DFT results

| crystal | space group | case | lab value | theory | result |
|---|---|---|---|---|---|
| Hf3Cu2Ga | Fd-3m | - | - | DFT-r2SCAN | density 12.00 g/cm³; energy above competing phases 69 meV/atom; cohesive energy 5.26 eV/atom; states at Fermi level 0.62 per eV per atom |
| fcc calcium metal | - | (111) face | - | DFT-r2SCAN | surface energy 0.50 J/m2 |
| ScTa₂WC₄ | No. 123 | (001) face | - | RPBE | adsorption energy of H by RPBE -0.02 eV; adsorption energy of N by RPBE -0.22 eV; adsorption energy of H less that of N by RPBE 0.20 eV |
| carborundum | No. 173 | - | SiC (24-layer polytype, R3m): volume 10.37 Å³/atom (diffraction) | HSEsol | volume 10.3 Å³/atom |